Computed values

At the r2SCAN level, iron triantimonide skutterudite shows a G of 50.9 GPa, an E of 123 GPa, a Poisson's coefficient ν of 0.21, a mass density of 7.18 g/cc, a bulk modulus of 71.6 GPa and a universal elastic anisotropy (AU) of 0.23. Experimentally, it has a bulk modulus of 86 GPa (skutterudite (CoAs3 type), powder, high-pressure XRD).

According to r2SCAN+U, FeSc2TiO6 (P1) has a G of 71.5 GPa, an E of 190 GPa, a Poisson's coefficient ν of 0.33, a mass density of 4.32 g/cc, a bulk modulus of 179 GPa and a universal elastic anisotropy (AU) of 0.22.

According to r2SCAN, HfNb2AlC2 (P63/mmc) has a G of 142 GPa, an E of 344 GPa, a Poisson's coefficient ν of 0.21, a mass density of 8.28 g/cc, a bulk modulus of 200 GPa and a universal elastic anisotropy (AU) of 0.08.

At the r2SCAN level, LiMgAsO4 (Pnma) shows a G of 57.9 GPa, an E of 142 GPa, a Poisson's coefficient ν of 0.23, a mass density of 3.75 g/cc, a bulk modulus of 87.9 GPa and a universal elastic anisotropy (AU) of 0.18.

According to r2SCAN, Y2Cu6Zn (P-3m1) has a G of 26.4 GPa, an E of 73.0 GPa, a Poisson's coefficient ν of 0.38, a mass density of 7.31 g/cc, a bulk modulus of 102 GPa and a universal elastic anisotropy (AU) of 2.6.

According to r2SCAN, NaErO2 (C2/c) has a G of 71.0 GPa, an E of 175 GPa, a Poisson's coefficient ν of 0.23, a mass density of 7.03 g/cc, a bulk modulus of 103 GPa and a universal elastic anisotropy (AU) of 0.53.

At the r2SCAN level, AgTaMoO6 (P-31c) shows a G of 28.2 GPa, an E of 76.1 GPa, a Poisson's coefficient ν of 0.35, a mass density of 6.83 g/cc, a bulk modulus of 63.2 GPa and a universal elastic anisotropy (AU) of 2.8.

At the r2SCAN level, TiCoPd (C2/m) shows a G of 63.4 GPa, an E of 169 GPa, a Poisson's coefficient ν of 0.33, a mass density of 8.50 g/cc, a bulk modulus of 168 GPa and a universal elastic anisotropy (AU) of 1.1.

According to r2SCAN+rVV10, Ba5YS6 (C2/m) has a G of 30.3 GPa, an E of 76.3 GPa, a Poisson's coefficient ν of 0.26, a mass density of 4.46 g/cc, a bulk modulus of 52.7 GPa and a universal elastic anisotropy (AU) of 1.0.

According to r2SCAN, Sc4C2BiSb (P-6m2) has a G of 57.6 GPa, an E of 145 GPa, a Poisson's coefficient ν of 0.26, a mass density of 6.03 g/cc, a bulk modulus of 101 GPa and a universal elastic anisotropy (AU) of 0.11.

At the r2SCAN+rVV10 level, ZnMn2Te4 (Fd-3m) shows a G of 15.7 GPa, an E of 42.9 GPa, a Poisson's coefficient ν of 0.37, a mass density of 6.05 g/cc, a bulk modulus of 53.8 GPa and a universal elastic anisotropy (AU) of 1.1.

At the r2SCAN level, Zr2Ir2Al (Immm) shows a G of 53.1 GPa, an E of 145 GPa, a Poisson's coefficient ν of 0.37, a mass density of 10.9 g/cc, a bulk modulus of 184 GPa and a universal elastic anisotropy (AU) of 1.2.

According to r2SCAN, CuPd3F9 (Cc) has a G of 15.2 GPa, an E of 38.8 GPa, a Poisson's coefficient ν of 0.28, a mass density of 4.82 g/cc, a bulk modulus of 28.7 GPa and a universal elastic anisotropy (AU) of 0.69.

According to r2SCAN, Pd4PtSn10 (R-3m) has a G of 26.5 GPa, an E of 72.6 GPa, a Poisson's coefficient ν of 0.37, a mass density of 8.83 g/cc, a bulk modulus of 94.0 GPa and a universal elastic anisotropy (AU) of 0.01.

At the r2SCAN+rVV10 level, C4H2CsN3O4 (P21/c) shows a G of 8.8 GPa, an E of 23.3 GPa, a Poisson's coefficient ν of 0.33, a mass density of 2.83 g/cc, a bulk modulus of 19.2 GPa and a universal elastic anisotropy (AU) of 13.

According to r2SCAN, La2Zn (P4/mmm) has a G of 22.9 GPa, an E of 56.8 GPa, a Poisson's coefficient ν of 0.24, a mass density of 6.24 g/cc, a bulk modulus of 36.3 GPa and a universal elastic anisotropy (AU) of 0.86.